Calculations on lanthanum tungsten oxide (La6WO12) (#148) with DFT-HSE06 yield an average volume per atom of 16 Å3/atom. With DFT-r2SCAN, we obtain for Ti3GeN2 (P63/mmc) a heat of formation of -1.5 eV atom⁻¹. Calculations on palladium sulfide (Pd3S4) (#227) with DFT-r2SCAN yield a mass density of 5.87 g/cm3, an energy relative to competing phases of 89 meV/atom, a cohesive energy of 3.77 eV atom⁻¹ and a density of states at the Fermi level of 0.28 per eV per atom. With DFT-r2SCAN, we obtain for Sc2ZnSi2 (C2/m) a heat of formation of -0.7 eV atom⁻¹. With r2SCAN+rVV10, we obtain for AgGaSeTe (#9) a bulk modulus B of 55 GPa. With G0W0 from r2SCAN, we obtain for hexagonal FeInO3 (P63/mmc) (start: r²SCAN) a r2SCAN+G0W0 band gap of 2.40 eV, a G0W0/r2SCAN lowest spin-allowed direct bandgap of 2.41 eV, a CBM exchange splitting ΔEex (G₀W₀/r²SCAN) of 0.00 eV and a valence band edge spin splitting (G0W0 on r2SCAN) of 0.00 eV. Calculations on intermetallic MoRu3 (#194) with DFT-r2SCAN yield a ratio of the second-largest to the largest principal plasma energy of 0.71, a solar-weighted absorptance of a planar surface of 31 %, a T_vis (daylight, 200 nm thick film) of 0.00 %, a plasmonic figure of merit −ε′/ε″ at 555 nm of 0.00, an optical reflectivity at a wavelength of 555 nm of 63 % and a ΔR between polarizations at 555 nm of 4 points. Measurements on NdGaO3 (Pnma) find a volume of 11.44 Å³/atom (diffraction). Calculations on neodymium gallate (#62) with DFT-HSE06 yield an average volume per atom of 12 Å3/atom.